Computed values

cementite (iron carbide)
functional: LDA
formation energy per atom: 0.0 eV atom⁻¹
experimental value: formation enthalpy = 25.1 kJ/mol, or 0.065 eV/atom (298 K)

alpha-AgGaO2 (space group R-3m)
functional: r2SCAN+D3
formation energy per atom: -1.4 eV atom⁻¹

Ba4B11O20F (space group #36)
functional: LAK
formation energy per atom: -2.9 eV atom⁻¹

6H-B phase of Ba3NiSb2O9
functional: revPBE
formation energy per atom: -1.8 eV atom⁻¹

hcp erbium metal
functional: vdW-DF-cx
cell length a: 3.519 Å
c: 5.460 Å
experimental value: a = 3.559, c = 5.585 Å (293 K, selected value quoted from Arblaster)

LaFe4Sb12 (space group Im-3)
functional: LDA
cell length a: 8.981 Å
experimental value: a = 9.139 Å (filled skutterudite)

Zn2Mo3O8 (space group #186), on the r2SCAN+U structure
functional: HSE06 with spin-orbit coupling
calculated smallest valence-to-conduction band separation at the same k-point: 2.91 eV
experimental value: smallest direct gap = 1.9 eV (single crystal, photoelectrochemical photocurrent spectrum)

CaC2-type lanthanum dicarbide
functional: MS2
cell volume per atom: 17 A^3/atom
experimental value: volume = 16.95 Å³/atom (diffraction)

Rh2VSn (space group I4/mmm)
functional: r2SCAN+D4
formation energy per atom: -0.5 eV atom⁻¹

CaMn2O4 (space group Pbcm)
functional: HSEsol
calculated smallest valence-to-conduction band separation at the same k-point: 3.76 eV

Na6Si3OS8 (space group P21/c)
functional: r2SCANh
cell length a: 6.793 Å
cell parameter along the b axis: 14.309 Å
c: 17.470 Å
unit-cell angle β: 112.18 deg

rock-salt RbH (space group Fm-3m)
functional: r2SCAN
cell volume per atom: 27 A^3/atom
experimental value: volume = 27.35 Å³/atom (298 K, diffraction)

zinc-blende GaP (space group F-43m), on the r2SCAN structure
functional: HSE06 with spin-orbit coupling
calculated smallest valence-to-conduction band separation at the same k-point: 2.76 eV
experimental value: smallest direct gap = 2.78 eV (298 K, at zone centre)

rock-salt CaS (space group Fm-3m)
functional: r2SCAN+rVV10
cell volume per atom: 23 A^3/atom
experimental value: volume = 23.03 Å³/atom (diffraction)

BaHo2ZnO5 (space group Pnma)
functional: r2SCAN+D4
static relative permittivity: 18
experimental value: static permittivity = 17.2 (ceramic, at 9.8 GHz)

lithium calcium hexafluoroaluminate (LiCAF)
functional: LDA
c33: 118 GPa
c44: 58.4 GPa
c66: 39.8 GPa

copper thiophosphate (space group #31), on the r2SCAN structure
functional: HSE06
calculated E_g: 2.2 eV

monoclinic Berthollet's salt
functional: MS2
formation energy per atom: -0.7 eV atom⁻¹
experimental value: formation enthalpy = -397.7 kJ/mol (298.15 K, National Bureau of Standards evaluation of thermochemical measurements)

LaTi2Al20 (space group #227)
functional: optB88-vdW
cell volume per atom: 18 A^3/atom
experimental value: volume = 17.52 Å³/atom (298 K, diffraction)

Ti2AlC MAX phase (space group P63/mmc)
functional: revPBE+D3
cell length a: 3.010 Å
c: 13.479 Å
experimental value: a = 3.06, c = 13.62 Å (H phase, Cr2AlC type)

ureyite (NaCrSi2O6)
functional: revPBE+D3
c33: 268 GPa
c44: 66.9 GPa
c66: 97.0 GPa

Ca4Al6WO16 (space group I-43m)
functional: B3LYP
c33: 115 GPa
c44: 56.7 GPa
c66: 56.7 GPa

calcite-type cadmium carbonate
functional: BEEF-vdW, with its ensemble's spread
formation energy per atom: -1.4 eV atom⁻¹
experimental value: formation enthalpy = -750.6 kJ/mol, or -1.556 eV/atom

sodium molybdate (space group #227)
functional: rev-vdW-DF2
cell volume per atom: 14 A^3/atom
experimental value: volume = 13.50 Å³/atom (298 K, diffraction)